{"formula": "aluminium arsenide (AlAs)", "xc": "DFT-PBEsol", "remark": "without LO-TO splitting", "highest optical phonon frequency at Γ [cm-1]": 353, "measured": "highest zone-centre phonon 363 cm⁻¹ (zinc blende, Raman)"}
{"formula": "β-diplatinum silicide", "case": "+1.12% [0001]/[1-100] shear strain", "xc": "DFT-PBEsol", "N(E) within ~0.2 eV of EF [states/eV per atom]": 0.203, "strain-induced change in total energy [meV per atom]": 0.566, "shear stress [GPa]": 1.128}
{"formula": "carbon dioxide (CO2)", "sg": "P6_222", "xc": "DFT-HSE06", "crystal density [g cm⁻³]": 3.071, "mean nearest-neighbour (NN) spacing [Å]": 1.377, "unit cell dimension a [Å]": 4.233, "unit-cell parameter c [Å]": 4.601, "mean distance between the carbon site and the 4 closest atoms [Å]": 1.377, "measured": "CO2 (solid, Pa-3): density 1.562 g/cm³ (194.65 K, dry ice)"}
{"formula": "Ti4 W1", "sg": "C2/m", "xc": "DFT-PBEsol", "bulk modulus B0 [GPa]": 135}
{"formula": "Mg2SnO4", "sg": "Cmc21", "xc": "DFT-HSE06", "calculated smallest direct gap [eV]": 4.468}
{"formula": "C2 Ti1 Zr2", "sg": "Immm", "case": "(001)-plane biaxial strain: +1%", "xc": "DFT-HSE06", "calculated E_gap [eV]": 0.0}
{"formula": "Y6Ag4AlGa", "sg": "C2/m", "case": "+2.4% biaxial strain in the (010) plane", "xc": "r2SCAN+rVV10", "N(E) within ~0.4 eV of EF [states/eV per atom]": 0.733}
{"formula": "Au1 Zn1", "sg": "P4/mmm", "case": "at the lattice parameters of TaAu", "xc": "DFT-PBEsol", "calculated E_gap [eV]": 0.0, "measured": "unstrained Au1 Zn1 (CsCl type, Pm-3m): band gap 0 eV (a metal, no gap)"}
{"formula": "La5Si4", "sg": "C2/m", "xc": "DFT-HSE06", "N(E) within ~0.2 eV of EF [states/eV per atom]": 0.593}
{"formula": "Co1 Ir1 Nb2 Ni8", "sg": "P-4m2", "case": "ε_[100] = -1.6%, uniaxial", "xc": "PET-OMat-S (machine-learned potential)", "V/N [Å³/atom]": 12}
{"formula": "Ba1 Ir1 Rh1 Si2", "sg": "I-4m2", "xc": "PET-OMat-S (machine-learned potential)", "bulk modulus B0 [GPa]": 68}
{"formula": "CsAsH", "sg": "C2/m", "xc": "DFT-HSE06", "calculated E_gap [eV]": 1.2}
{"formula": "S1 Sb2 Zn4", "sg": "I4/mmm", "xc": "r2SCAN+SOC", "V/N [Å³/atom]": 22}
{"formula": "Mn3 Pt1", "sg": "Pm-3n", "xc": "TM", "N(E) within ~0.2 eV of EF [states/eV per atom]": 1.688, "spin polarisation of the electronic states near the Fermi level [%]": 70.46, "largest local spin magnetic moment μ_spin [Bohr magnetons]": 2.301, "measured": "Mn3 Pt1 (phase not stated): ordered moment 3 μB (for Mn, 77 K, atomically ordered)"}
{"formula": "Nb5 Te2", "sg": "I4/mmm", "case": "(001)-plane biaxial strain: -2%", "xc": "r2SCAN+D3(BJ)", "V/N [Å³/atom]": 20}
{"formula": "Au8 In1", "sg": "I4/mmm", "xc": "MS-B86bl", "remark": "doubtful", "N(E) within ~0.2 eV of EF [states/eV per atom]": 0.328}
{"formula": "C9H7N3OSe", "sg": "P-1", "xc": "r2SCAN+D3(BJ)", "remark": "doubtful", "hole conductivity effective mass (directional harmonic mean) [m_0]": 4.567}
{"formula": "Pd3Si", "sg": "Pm-3m", "case": "on the lattice of Ni3Si", "xc": "DFT-HSE06", "bulk modulus B0 [GPa]": 769}
{"formula": "Fe4 Ga1 Ni2 Pb1", "sg": "P-4m2", "xc": "DFT-r2SCAN", "net spin moment [μ_B/atom]": 1.4}
{"formula": "SrSn3Ti4O12", "sg": "Amm2", "case": "at 12 GPa", "xc": "DFT-PBEsol", "hole conductivity effective mass (directional harmonic mean) [m_0]": 0.503}
{"formula": "Ni4 Pd3 Pt1", "sg": "I4/mmm", "xc": "DFT-HSE06", "remark": "doubtful", "formation energy [eV per atom]": -0.3}
{"formula": "Ga1 N1 Nb3", "sg": "Cmcm", "case": "(001)-plane biaxial strain: +1.6%", "xc": "DFT-r2SCAN", "unit cell dimension a [Å]": 3.353, "length of lattice vector b [Å]": 10.73, "unit-cell parameter c [Å]": 8.233, "crystal density [g cm⁻³]": 8.127, "mean nearest-neighbour (NN) spacing [Å]": 2.279, "minimum first-shell distance around Nb [Å]": 2.124}
{"formula": "Bi1 Sb1 Sc2", "sg": "P3m1", "case": "P3m1 chemical order, 12% hetero-pairs", "xc": "DFT-r2SCAN", "V/N [Å³/atom]": 27}
{"formula": "Al1 Mg1 Ru1", "sg": "Amm2", "xc": "HISS", "V/N [Å³/atom]": 15}